Relaxed structures from a DFT study of Cu on Hf's site in HfS2 (P-3m1)

They can include metastable forms and reference structures, such as a clean host or a free molecule. Learned potentials proposed many of the starting structures, and made any amorphous part.

A periodic cell (CuHf35S72, charge -1, atomic moments summing to 1.5 μB), relaxed in r2SCAN+rVV10:
108
Lattice="10.8913 -6.2881 -5.8801 0 12.5762 -5.8801 10.8913 6.2881 5.8801" pbc="T T T"
S 10.89 -2.096 -7.317
S 9.077 1.042 -7.308
S 12.704 1.044 -7.309
S 7.259 4.193 -7.316
S 10.893 4.187 -7.307
S 14.526 4.191 -7.319
S 5.443 7.346 -7.312
S 9.071 7.339 -7.307
S 12.713 7.338 -7.307
S 16.339 7.343 -7.31
S 3.63 10.481 -7.321
S 7.251 10.479 -7.312
S 10.891 10.481 -7.315
S 14.53 10.483 -7.309
S 18.152 10.482 -7.318
Hf 9.111 -3.208 -5.88
Hf 10.891 -0.023 -5.87
Hf 5.446 3.145 -5.88
Hf 9.072 3.138 -5.879
Hf 12.714 3.14 -5.879
Hf 3.624 6.31 -5.88
Hf 7.251 6.29 -5.879
Hf 10.892 6.289 -5.882
Hf 14.531 6.286 -5.879
Hf 18.16 6.306 -5.88
Hf 5.423 9.446 -5.87
Hf 9.07 9.44 -5.879
Hf 12.712 9.439 -5.879
Hf 16.358 9.445 -5.87
Hf 1.781 9.497 -5.88
Hf 7.237 12.574 -5.88
S 10.891 -4.252 -4.467
S 12.709 -1.058 -4.451
S 10.894 2.097 -4.451
S 1.762 11.561 -4.467
S 20.018 11.56 -4.465
S 9.075 -1.058 -4.449
S 7.259 2.091 -4.449
S 14.526 2.094 -4.447
S 5.442 5.24 -4.447
S 9.073 5.241 -4.449
S 12.708 5.241 -4.448
S 16.341 5.238 -4.446
S 3.621 8.392 -4.446
S 7.257 8.387 -4.449
S 10.891 8.388 -4.45
S 14.524 8.383 -4.45
S 18.162 8.39 -4.448
S 5.435 11.533 -4.446
S 9.074 11.533 -4.449
S 12.711 11.534 -4.45
S 16.347 11.534 -4.447
S 1.764 1.016 -1.414
S 5.436 1.044 -1.433
S 9.072 1.044 -1.431
S 12.71 1.045 -1.432
S 16.349 1.044 -1.434
S 20.022 1.016 -1.412
S 3.621 4.188 -1.432
S 7.26 4.195 -1.431
S 10.892 4.19 -1.431
S 14.526 4.191 -1.431
S 18.162 4.186 -1.434
S 5.442 7.339 -1.434
S 9.075 7.337 -1.432
S 12.709 7.337 -1.431
S 16.341 7.338 -1.433
S 7.257 10.484 -1.433
S 10.889 10.48 -1.429
S 14.525 10.486 -1.431
S 9.075 13.635 -1.43
S 12.708 13.636 -1.431
S 10.892 16.829 -1.413
Cu 0 0 0
Hf 3.558 -0.002 -0.001
Hf 10.892 0.001 0
Hf 14.546 0.004 0
Hf 18.224 0.002 0.001
Hf 1.779 3.08 -0.001
Hf 5.426 3.133 -0.011
Hf 9.072 3.139 -0.001
Hf 12.713 3.138 -0.001
Hf 16.36 3.131 -0.01
Hf 3.623 6.272 0
Hf 7.252 6.292 -0.001
Hf 10.891 6.289 0.001
Hf 14.531 6.288 -0.001
Hf 18.159 6.268 0
Hf 5.445 9.433 0
Hf 9.068 9.438 -0.001
Hf 12.711 9.439 -0.001
Hf 10.892 12.601 -0.01
Hf 9.112 15.785 0.001
S 3.632 2.095 1.436
S 7.254 2.095 1.428
S 10.892 2.096 1.435
S 14.531 2.099 1.431
S 18.152 2.096 1.44
S 5.444 5.235 1.43
S 9.07 5.239 1.427
S 12.712 5.238 1.427
S 16.339 5.231 1.432
S 7.257 8.386 1.439
S 10.89 8.39 1.426
S 14.524 8.385 1.436
S 9.079 11.534 1.429
S 12.707 11.536 1.428
S 10.893 14.673 1.437

A periodic cell (CuHf35S72, charge +1), relaxed in r2SCAN+rVV10:
108
Lattice="10.8913 -6.2881 -5.8801 0 12.5762 -5.8801 10.8913 6.2881 5.8801" pbc="T T T"
S 10.907 -2.008 -7.356
S 18.1 10.456 -7.381
S 9.029 1.082 -7.31
S 12.696 1.099 -7.31
S 7.243 4.207 -7.33
S 10.864 4.216 -7.308
S 14.507 4.216 -7.285
S 16.307 7.34 -7.309
S 5.417 7.369 -7.331
S 9.06 7.353 -7.34
S 12.689 7.358 -7.307
S 7.217 10.496 -7.33
S 10.869 10.503 -7.328
S 14.479 10.507 -7.315
S 3.557 10.582 -7.191
Hf 12.769 -2.871 -5.888
Hf 10.845 0.08 -5.913
Hf 14.556 0.11 -5.885
Hf 9.047 3.184 -5.871
Hf 12.678 3.191 -5.869
Hf 16.332 3.2 -5.857
Hf 7.236 6.306 -5.903
Hf 10.869 6.321 -5.884
Hf 14.497 6.317 -5.862
Hf 18.141 6.313 -5.869
Hf 5.426 9.43 -5.881
Hf 16.304 9.449 -5.903
Hf 9.047 9.458 -5.901
Hf 12.678 9.454 -5.876
Hf 7.227 0.033 -5.843
Hf 1.817 9.477 -5.666
Hf 3.592 12.493 -5.559
S 11.1 -4.503 -4.872
S 20.018 11.608 -4.722
S 9.085 -1.094 -4.484
S 5.442 5.251 -4.463
S 9.045 5.276 -4.451
S 7.248 8.399 -4.462
S 10.852 8.411 -4.454
S 18.127 8.412 -4.466
S 9.032 11.546 -4.469
S 16.337 11.559 -4.488
S 12.671 -0.957 -4.418
S 7.242 2.118 -4.433
S 10.861 2.128 -4.44
S 14.496 2.126 -4.427
S 12.672 5.272 -4.434
S 16.314 5.265 -4.426
S 3.684 8.329 -4.402
S 14.499 8.417 -4.443
S 5.502 11.506 -4.362
S 12.663 11.547 -4.439
S 1.932 11.384 -4.2
S 19.705 1.187 -1.677
S 16.225 1.104 -1.459
S 3.643 4.245 -1.475
S 18.098 4.242 -1.463
S 9.052 13.588 -1.456
S 9.045 1.064 -1.446
S 12.667 1.08 -1.416
S 7.236 4.207 -1.442
S 10.881 4.21 -1.426
S 14.5 4.214 -1.407
S 12.696 7.343 -1.424
S 16.322 7.338 -1.413
S 5.438 7.377 -1.44
S 9.062 7.354 -1.434
S 7.237 10.488 -1.422
S 10.876 10.489 -1.431
S 14.505 10.477 -1.438
S 12.689 13.666 -1.387
S 10.954 16.609 -1.447
S 5.294 1.017 -1.348
S 1.19 1.029 -0.727
Hf 18.109 0.023 -0.135
Hf 19.911 3.202 -0.149
Hf 9.051 15.712 -0.06
Hf 7.221 0.023 -0.039
Hf 10.864 0.015 0.001
Hf 14.494 0.016 0.015
Hf 5.431 3.14 0.001
Hf 9.049 3.161 -0.016
Hf 12.678 3.163 0.023
Hf 16.298 3.156 0.025
Hf 7.253 6.299 -0.008
Hf 10.874 6.311 0.001
Hf 14.501 6.305 0.025
Hf 12.688 9.448 0.002
Hf 9.067 9.455 0.002
Hf 16.308 9.461 0.002
Hf 10.885 12.593 0.006
Hf 14.484 12.599 -0.019
S 7.237 2.108 1.421
S 10.855 2.118 1.444
S 18.219 2.1 1.363
S 3.587 2.202 1.449
S 9.052 5.25 1.427
S 5.424 5.274 1.418
S 7.25 8.394 1.436
S 10.874 8.399 1.443
S 14.503 8.406 1.448
S 9.055 11.537 1.439
S 12.694 11.536 1.436
S 14.507 2.115 1.459
S 12.677 5.264 1.46
S 16.322 5.25 1.459
S 10.801 14.663 1.469
Cu 10.166 5.964 5.087

A periodic cell (CuHf35S72, charge -2, atomic moments summing to 0.8 μB), relaxed in r2SCAN+rVV10:
108
Lattice="10.8913 -6.2881 -5.8801 0 12.5762 -5.8801 10.8913 6.2881 5.8801" pbc="T T T"
S 10.892 -2.089 -7.277
S 9.086 1.053 -7.309
S 12.698 1.053 -7.309
S 7.261 4.199 -7.314
S 10.892 4.199 -7.313
S 14.524 4.2 -7.314
S 5.441 7.341 -7.309
S 9.072 7.344 -7.308
S 12.713 7.344 -7.308
S 16.344 7.341 -7.309
S 3.636 10.493 -7.337
S 7.249 10.48 -7.308
S 10.892 10.483 -7.303
S 14.536 10.481 -7.307
S 18.148 10.491 -7.34
Cu 10.892 -6.282 -5.879
Hf 7.28 -0.023 -5.885
Hf 10.892 -0.011 -5.851
Hf 5.447 3.145 -5.88
Hf 9.075 3.144 -5.882
Hf 12.71 3.144 -5.882
Hf 3.613 6.312 -5.875
Hf 7.25 6.297 -5.879
Hf 10.892 6.295 -5.886
Hf 14.534 6.298 -5.879
Hf 5.405 9.447 -5.867
Hf 9.065 9.444 -5.876
Hf 12.72 9.444 -5.876
Hf 16.381 9.449 -5.868
Hf 9.15 -3.2 -5.791
Hf 12.633 -3.202 -5.79
S 7.262 2.104 -4.453
S 14.522 2.103 -4.453
S 9.076 5.248 -4.452
S 12.709 5.248 -4.452
S 3.601 8.39 -4.471
S 10.892 8.389 -4.451
S 18.185 8.392 -4.471
S 1.728 11.527 -4.509
S 5.419 11.53 -4.453
S 9.066 11.536 -4.453
S 12.719 11.536 -4.453
S 16.366 11.531 -4.454
S 20.061 11.531 -4.512
S 9.066 -1 -4.422
S 12.717 -1.001 -4.422
S 10.892 2.116 -4.443
S 5.445 5.239 -4.449
S 16.34 5.24 -4.45
S 7.253 8.389 -4.449
S 14.533 8.39 -4.449
S 10.891 -4.031 -4.311
S 10.893 16.603 -1.572
S 9.067 13.576 -1.459
S 12.718 13.575 -1.459
S 1.725 1.047 -1.371
S 5.419 1.046 -1.427
S 9.065 1.041 -1.428
S 12.718 1.041 -1.428
S 16.365 1.047 -1.428
S 20.055 1.051 -1.374
S 3.6 4.186 -1.409
S 7.252 4.187 -1.431
S 10.892 4.188 -1.429
S 14.532 4.188 -1.431
S 18.183 4.187 -1.409
S 5.444 7.337 -1.43
S 9.075 7.33 -1.428
S 12.709 7.33 -1.428
S 16.34 7.338 -1.43
S 7.262 10.474 -1.427
S 10.892 10.461 -1.437
S 14.523 10.473 -1.427
Hf 9.152 15.778 -0.092
Hf 12.634 15.776 -0.091
Hf 3.497 0.001 0.002
Hf 7.212 0 0
Hf 10.892 0 0
Hf 14.572 0.001 0
Hf 18.288 0 -0.003
Hf 5.404 3.128 -0.012
Hf 9.064 3.133 -0.005
Hf 12.719 3.133 -0.005
Hf 16.379 3.13 -0.013
Hf 3.612 6.264 -0.005
Hf 7.25 6.28 -0.001
Hf 10.892 6.282 0.006
Hf 14.534 6.28 -0.001
Hf 5.447 9.433 0
Hf 9.074 9.433 0.002
Hf 12.71 9.433 0.002
Hf 7.281 12.601 0.005
Hf 10.892 12.587 -0.029
S 7.248 2.096 1.427
S 10.892 2.094 1.422
S 14.536 2.097 1.427
S 5.44 5.236 1.429
S 9.072 5.233 1.428
S 12.712 5.233 1.427
S 16.344 5.236 1.429
S 7.261 8.378 1.434
S 10.892 8.378 1.432
S 14.524 8.378 1.434
S 9.087 11.525 1.43
S 12.698 11.524 1.43
S 10.891 14.666 1.397
S 3.636 2.085 1.459
S 18.148 2.084 1.456

A periodic cell (CuHf35S72, atomic moments summing to 0.8 μB), relaxed in r2SCAN+rVV10:
108
Lattice="10.8913 -6.2881 -5.8801 0 12.5762 -5.8801 10.8913 6.2881 5.8801" pbc="T T T"
S 10.918 -2.012 -7.352
S 18.101 10.458 -7.368
S 9.033 1.078 -7.305
S 12.697 1.095 -7.307
S 7.242 4.204 -7.323
S 10.865 4.213 -7.304
S 14.506 4.216 -7.286
S 16.309 7.344 -7.303
S 5.418 7.37 -7.328
S 9.061 7.354 -7.336
S 12.688 7.357 -7.305
S 7.214 10.494 -7.328
S 10.871 10.493 -7.33
S 14.487 10.502 -7.306
S 3.558 10.598 -7.194
Hf 12.78 -2.885 -5.875
Hf 10.845 0.063 -5.904
Hf 14.556 0.108 -5.882
Hf 9.05 3.179 -5.868
Hf 12.681 3.187 -5.871
Hf 16.338 3.201 -5.865
Hf 7.235 6.307 -5.903
Hf 10.869 6.32 -5.883
Hf 14.502 6.315 -5.861
Hf 18.149 6.326 -5.867
Hf 5.412 9.438 -5.877
Hf 9.045 9.458 -5.898
Hf 12.684 9.452 -5.872
Hf 16.319 9.452 -5.883
Hf 14.508 12.586 -5.862
Hf 7.236 0.021 -5.838
Hf 1.792 9.495 -5.7
Hf 3.569 12.506 -5.544
S 11.111 -4.503 -4.866
S 19.97 11.572 -4.625
S 9.087 -1.108 -4.49
S 5.442 5.252 -4.462
S 9.046 5.275 -4.45
S 7.244 8.399 -4.462
S 10.852 8.41 -4.451
S 18.13 8.404 -4.459
S 9.037 11.546 -4.472
S 16.333 11.557 -4.473
S 12.675 -0.958 -4.412
S 7.244 2.113 -4.43
S 10.864 2.125 -4.439
S 14.5 2.126 -4.429
S 12.674 5.269 -4.435
S 16.314 5.259 -4.429
S 3.668 8.337 -4.415
S 14.498 8.411 -4.438
S 5.502 11.509 -4.364
S 12.661 11.546 -4.442
S 1.924 11.382 -4.204
S 19.716 1.163 -1.66
S 3.649 4.239 -1.467
S 18.099 4.24 -1.464
S 10.932 16.582 -1.483
S 9.042 1.062 -1.449
S 12.676 1.075 -1.418
S 16.238 1.093 -1.445
S 7.24 4.206 -1.438
S 10.886 4.209 -1.427
S 14.505 4.209 -1.407
S 12.7 7.341 -1.423
S 16.326 7.336 -1.408
S 5.437 7.37 -1.443
S 9.066 7.352 -1.433
S 7.241 10.49 -1.425
S 10.877 10.486 -1.432
S 14.509 10.475 -1.435
S 9.048 13.588 -1.449
S 12.692 13.657 -1.394
S 5.296 1.022 -1.345
S 1.217 1.039 -0.725
Hf 19.916 3.163 -0.175
Hf 18.147 0.015 -0.106
Hf 9.077 15.747 -0.052
Hf 7.217 0.021 -0.039
Hf 10.867 0.012 -0.009
Hf 5.436 3.135 0.009
Hf 16.305 3.144 0.023
Hf 9.054 3.157 -0.016
Hf 12.68 3.156 0.022
Hf 7.255 6.301 -0.005
Hf 10.878 6.309 0.003
Hf 14.507 6.3 0.025
Hf 12.688 9.449 0.002
Hf 9.064 9.454 0.003
Hf 16.31 9.458 0.007
Hf 10.881 12.598 -0.003
Hf 14.481 12.603 -0.018
S 7.247 2.105 1.423
S 10.859 2.107 1.432
S 18.221 2.11 1.371
S 9.056 5.248 1.426
S 5.43 5.278 1.421
S 7.244 8.399 1.427
S 10.877 8.396 1.442
S 14.502 8.401 1.45
S 9.058 11.535 1.439
S 12.693 11.535 1.434
S 14.509 2.114 1.46
S 3.61 2.211 1.475
S 16.325 5.245 1.459
S 12.682 5.26 1.458
S 10.812 14.659 1.467
Cu 10.174 5.935 5.185

A periodic cell (CuHf35S72, charge -3), relaxed in r2SCAN+rVV10:
108
Lattice="10.8913 -6.2881 -5.8801 0 12.5762 -5.8801 10.8913 6.2881 5.8801" pbc="T T T"
S 10.885 -2.086 -7.336
S 9.083 1.055 -7.315
S 12.702 1.056 -7.317
S 7.26 4.203 -7.309
S 10.89 4.197 -7.314
S 14.519 4.202 -7.32
S 9.072 7.347 -7.314
S 12.705 7.345 -7.318
S 5.448 7.354 -7.313
S 16.334 7.351 -7.313
S 3.64 10.479 -7.32
S 7.263 10.486 -7.316
S 10.889 10.488 -7.321
S 14.517 10.488 -7.315
S 18.132 10.481 -7.314
Cu 21.048 12.282 -6.009
Hf 9.161 -3.259 -5.869
Hf 10.9 -0.043 -5.87
Hf 9.074 3.136 -5.88
Hf 12.71 3.138 -5.886
Hf 5.446 3.156 -5.881
Hf 7.247 6.305 -5.879
Hf 10.89 6.295 -5.895
Hf 14.53 6.299 -5.888
Hf 18.174 6.338 -5.882
Hf 12.709 9.448 -5.889
Hf 5.421 9.47 -5.862
Hf 9.068 9.451 -5.884
Hf 16.355 9.457 -5.86
Hf 20.018 9.556 -5.856
Hf 1.77 9.588 -5.831
S 10.912 -4.187 -4.493
S 9.073 -1.045 -4.463
S 12.716 -1.04 -4.462
S 7.26 2.097 -4.461
S 10.894 2.102 -4.456
S 14.526 2.11 -4.458
S 9.077 5.248 -4.458
S 12.703 5.247 -4.46
S 16.332 5.246 -4.46
S 5.44 5.253 -4.459
S 10.889 8.389 -4.458
S 14.502 8.384 -4.452
S 5.476 11.542 -4.452
S 9.085 11.539 -4.456
S 12.695 11.536 -4.458
S 3.644 8.386 -4.448
S 7.272 8.392 -4.448
S 18.125 8.373 -4.444
S 1.909 11.535 -4.429
S 16.288 11.531 -4.443
S 19.778 11.463 -4.318
S 1.955 1.116 -1.5
S 19.848 1.082 -1.51
S 3.657 4.229 -1.45
S 5.489 1.066 -1.449
S 9.086 1.062 -1.439
S 12.699 1.06 -1.438
S 16.307 1.058 -1.439
S 7.28 4.216 -1.447
S 10.897 4.212 -1.436
S 14.516 4.206 -1.44
S 18.149 4.2 -1.44
S 16.335 7.35 -1.434
S 5.449 7.353 -1.437
S 9.082 7.356 -1.436
S 12.705 7.353 -1.436
S 7.26 10.495 -1.436
S 10.889 10.501 -1.438
S 14.521 10.494 -1.434
S 9.068 13.647 -1.426
S 12.702 13.657 -1.427
S 10.877 16.771 -1.429
Hf 3.529 0.024 -0.023
Hf 7.227 0.012 -0.005
Hf 10.89 0.01 -0.009
Hf 14.551 0.012 -0.004
Hf 18.226 0.011 0.008
Hf 1.774 3.032 -0.045
Hf 5.425 3.14 -0.038
Hf 12.714 3.148 -0.008
Hf 16.37 3.136 -0.028
Hf 9.073 3.15 -0.012
Hf 3.611 6.261 -0.004
Hf 7.252 6.301 -0.012
Hf 10.893 6.306 0
Hf 14.531 6.297 -0.01
Hf 18.176 6.251 -0.018
Hf 5.446 9.444 -0.01
Hf 9.073 9.465 -0.008
Hf 12.706 9.462 -0.009
Hf 10.893 12.643 -0.023
Hf 14.495 12.633 -0.016
S 3.654 2.123 1.424
S 7.267 2.115 1.419
S 10.892 2.108 1.424
S 14.52 2.113 1.423
S 18.145 2.11 1.439
S 16.334 5.244 1.418
S 5.455 5.25 1.418
S 9.077 5.253 1.42
S 12.707 5.251 1.421
S 7.262 8.399 1.421
S 10.889 8.403 1.422
S 14.518 8.397 1.42
S 9.082 11.544 1.425
S 12.7 11.547 1.42
S 10.888 14.69 1.452

A periodic cell (CuHf35S72, charge -3), relaxed in r2SCAN+rVV10:
108
Lattice="10.8913 -6.2881 -5.8801 0 12.5762 -5.8801 10.8913 6.2881 5.8801" pbc="T T T"
S 10.897 -2.077 -7.334
S 9.084 1.061 -7.315
S 12.699 1.061 -7.317
S 7.268 4.21 -7.322
S 10.896 4.203 -7.319
S 14.526 4.21 -7.313
S 5.455 7.359 -7.317
S 9.081 7.352 -7.322
S 12.715 7.355 -7.318
S 16.336 7.366 -7.316
S 3.658 10.487 -7.32
S 7.268 10.493 -7.314
S 10.897 10.497 -7.321
S 14.526 10.497 -7.313
S 18.142 10.489 -7.322
Cu 0.719 12.288 -6.007
Hf 12.62 -3.259 -5.871
Hf 7.283 -0.022 -5.883
Hf 10.887 -0.035 -5.864
Hf 9.076 3.146 -5.888
Hf 12.712 3.143 -5.885
Hf 5.449 3.166 -5.891
Hf 16.339 3.165 -5.884
Hf 3.614 6.35 -5.883
Hf 7.255 6.306 -5.891
Hf 10.897 6.301 -5.902
Hf 14.541 6.311 -5.884
Hf 5.428 9.462 -5.859
Hf 9.077 9.454 -5.891
Hf 12.718 9.458 -5.887
Hf 16.369 9.477 -5.857
Hf 1.766 9.566 -5.866
Hf 20.015 9.599 -5.835
S 10.871 -4.196 -4.497
S 9.068 -1.036 -4.462
S 12.714 -1.042 -4.462
S 7.261 2.117 -4.46
S 10.893 2.108 -4.457
S 14.525 2.106 -4.463
S 5.454 5.256 -4.46
S 9.084 5.255 -4.463
S 12.71 5.256 -4.462
S 16.346 5.261 -4.462
S 7.28 8.393 -4.453
S 10.898 8.395 -4.461
S 14.518 8.4 -4.451
S 9.091 11.542 -4.46
S 12.699 11.547 -4.46
S 16.31 11.553 -4.453
S 3.655 8.383 -4.445
S 18.146 8.394 -4.446
S 5.494 11.54 -4.446
S 19.879 11.543 -4.427
S 2.001 11.472 -4.328
S 1.934 1.092 -1.517
S 16.296 1.075 -1.451
S 19.826 1.126 -1.508
S 18.128 4.238 -1.453
S 5.479 1.066 -1.441
S 9.085 1.073 -1.437
S 12.698 1.072 -1.439
S 3.632 4.209 -1.441
S 7.266 4.216 -1.441
S 10.888 4.221 -1.436
S 14.507 4.222 -1.447
S 5.446 7.357 -1.436
S 9.077 7.361 -1.436
S 12.7 7.363 -1.434
S 16.336 7.361 -1.435
S 7.263 10.506 -1.436
S 10.892 10.511 -1.439
S 14.523 10.505 -1.435
S 9.079 13.666 -1.429
S 12.72 13.652 -1.43
S 10.905 16.767 -1.444
Hf 3.554 0.018 0.001
Hf 7.233 0.021 -0.005
Hf 10.894 0.021 -0.01
Hf 14.559 0.026 -0.005
Hf 18.259 0.033 -0.023
Hf 20.01 3.035 -0.046
Hf 5.415 3.147 -0.035
Hf 16.36 3.149 -0.041
Hf 9.07 3.159 -0.006
Hf 12.711 3.159 -0.011
Hf 3.605 6.259 -0.019
Hf 7.25 6.308 -0.009
Hf 10.888 6.314 0.004
Hf 14.531 6.309 -0.011
Hf 9.075 9.471 -0.009
Hf 12.709 9.472 -0.008
Hf 7.289 12.646 -0.017
Hf 10.893 12.65 -0.03
S 3.641 2.117 1.434
S 7.263 2.124 1.422
S 10.892 2.119 1.423
S 14.517 2.128 1.42
S 18.128 2.131 1.424
S 5.447 5.253 1.417
S 9.072 5.262 1.424
S 12.704 5.263 1.42
S 16.328 5.258 1.419
S 7.264 8.406 1.42
S 10.891 8.412 1.423
S 14.522 8.408 1.419
S 9.084 11.559 1.418
S 12.704 11.554 1.422
S 10.898 14.698 1.446

A periodic cell (CuHf17S36, charge -3), relaxed in r2SCAN+rVV10:
54
Lattice="10.8913 0 0 5.4457 9.4321 0 0 0 11.7602" pbc="T T T"
Cu 10.596 0.614 0.04
Hf 9.119 3.112 0.021
Hf 7.228 6.387 0.013
Hf 12.651 3.051 0.059
Hf 10.933 6.303 0.089
Hf 8.981 9.404 0.074
S 14.636 8.466 1.346
S 7.262 2.102 1.444
S 5.45 5.239 1.444
S 9.083 5.265 1.426
S 12.766 5.281 1.43
S 10.952 8.423 1.429
S 3.655 2.11 1.469
S 7.363 8.318 1.517
S 10.868 2.285 1.595
S 1.818 1.058 4.474
S 5.452 1.063 4.479
S 9.082 1.055 4.471
S 3.635 4.203 4.478
S 7.266 4.203 4.48
S 10.9 4.201 4.477
S 5.451 7.352 4.466
S 9.081 7.351 4.472
S 12.718 7.355 4.462
Hf 0.006 0.009 5.907
Hf 3.633 0.01 5.901
Hf 7.272 0.009 5.906
Hf 9.082 3.146 5.905
Hf 5.447 3.151 5.924
Hf 12.709 3.151 5.912
Hf 3.64 6.301 5.895
Hf 7.263 6.302 5.903
Hf 10.9 6.303 5.889
S 3.632 2.1 7.347
S 7.267 2.101 7.337
S 10.899 2.101 7.34
S 9.082 5.248 7.329
S 5.446 5.253 7.334
S 12.716 5.252 7.329
S 7.266 8.397 7.339
S 10.899 8.393 7.331
S 14.527 8.392 7.335
S 8.991 1.17 10.226
S 5.49 7.199 10.251
S 12.716 7.345 10.325
S 1.733 1.018 10.438
S 5.424 1.037 10.363
S 3.601 4.182 10.368
S 7.279 4.209 10.371
S 10.918 4.214 10.354
S 9.114 7.351 10.35
Hf 7.403 0.023 11.741
Hf 5.446 3.143 11.707
Hf 3.742 6.385 11.713

A periodic cell (CuHf35S72, charge -3), relaxed in r2SCAN+rVV10:
108
Lattice="10.8913 -6.2881 -5.8801 0 12.5762 -5.8801 10.8913 6.2881 5.8801" pbc="T T T"
S 10.897 -2.074 -7.323
S 9.088 1.056 -7.315
S 12.706 1.05 -7.315
S 7.273 4.198 -7.32
S 10.902 4.199 -7.321
S 14.532 4.198 -7.313
S 5.46 7.344 -7.312
S 9.086 7.346 -7.316
S 12.727 7.349 -7.315
S 16.36 7.352 -7.311
S 3.659 10.472 -7.319
S 7.266 10.474 -7.315
S 10.905 10.487 -7.309
S 14.548 10.487 -7.313
S 18.172 10.495 -7.343
Cu 10.541 -5.632 -5.88
Hf 12.613 -3.274 -5.857
Hf 9.104 -3.176 -5.888
Hf 7.278 -0.012 -5.884
Hf 10.899 -0.027 -5.859
Hf 14.493 -0.042 -5.878
Hf 9.087 3.14 -5.891
Hf 12.716 3.137 -5.888
Hf 5.451 3.151 -5.884
Hf 3.622 6.318 -5.883
Hf 7.262 6.295 -5.887
Hf 10.906 6.295 -5.899
Hf 14.552 6.302 -5.886
Hf 5.422 9.449 -5.855
Hf 9.078 9.448 -5.882
Hf 1.786 9.499 -5.883
Hf 12.735 9.451 -5.883
Hf 16.408 9.468 -5.87
Hf 3.492 12.535 -5.826
S 7.269 2.118 -4.456
S 10.9 2.109 -4.451
S 14.528 2.103 -4.46
S 5.464 5.238 -4.454
S 9.092 5.247 -4.461
S 12.721 5.249 -4.463
S 16.354 5.247 -4.46
S 7.282 8.382 -4.45
S 10.908 8.389 -4.461
S 14.547 8.397 -4.459
S 18.188 8.399 -4.467
S 9.081 11.533 -4.456
S 12.727 11.54 -4.458
S 16.374 11.555 -4.474
S 20.072 11.586 -4.547
S 9.059 -0.989 -4.443
S 12.709 -1.027 -4.44
S 3.671 8.344 -4.44
S 1.926 11.407 -4.389
S 5.477 11.519 -4.434
S 10.831 -3.979 -4.319
S 19.837 1.21 -1.569
S 9.083 13.598 -1.455
S 10.956 16.606 -1.502
S 5.426 1.033 -1.42
S 9.076 1.046 -1.429
S 12.712 1.054 -1.429
S 16.331 1.064 -1.449
S 3.604 4.184 -1.416
S 7.249 4.186 -1.428
S 10.89 4.194 -1.427
S 14.52 4.201 -1.438
S 18.124 4.246 -1.446
S 5.44 7.333 -1.429
S 9.076 7.334 -1.426
S 12.706 7.335 -1.427
S 16.328 7.35 -1.431
S 7.269 10.486 -1.432
S 10.898 10.471 -1.437
S 14.528 10.472 -1.433
S 12.735 13.576 -1.447
S 1.73 0.997 -1.348
Hf 9.193 15.826 -0.064
Hf 7.214 -0.005 -0.009
Hf 10.899 0.002 0
Hf 14.586 0.012 -0.011
Hf 18.325 0.023 -0.033
Hf 5.391 3.109 -0.017
Hf 9.063 3.134 -0.003
Hf 12.721 3.142 -0.002
Hf 16.371 3.132 -0.03
Hf 7.243 6.281 -0.004
Hf 10.891 6.288 0.01
Hf 14.534 6.286 0.003
Hf 5.455 9.434 -0.008
Hf 9.077 9.448 -0.004
Hf 12.714 9.444 -0.001
Hf 7.305 12.622 0.001
Hf 10.903 12.615 -0.032
S 7.25 2.093 1.423
S 10.895 2.098 1.422
S 14.535 2.106 1.425
S 18.148 2.109 1.431
S 5.44 5.229 1.426
S 9.069 5.237 1.427
S 12.709 5.241 1.433
S 16.339 5.241 1.426
S 7.263 8.383 1.423
S 10.893 8.387 1.428
S 14.526 8.384 1.432
S 9.095 11.528 1.428
S 12.707 11.527 1.425
S 10.896 14.652 1.433
S 3.618 2.091 1.454
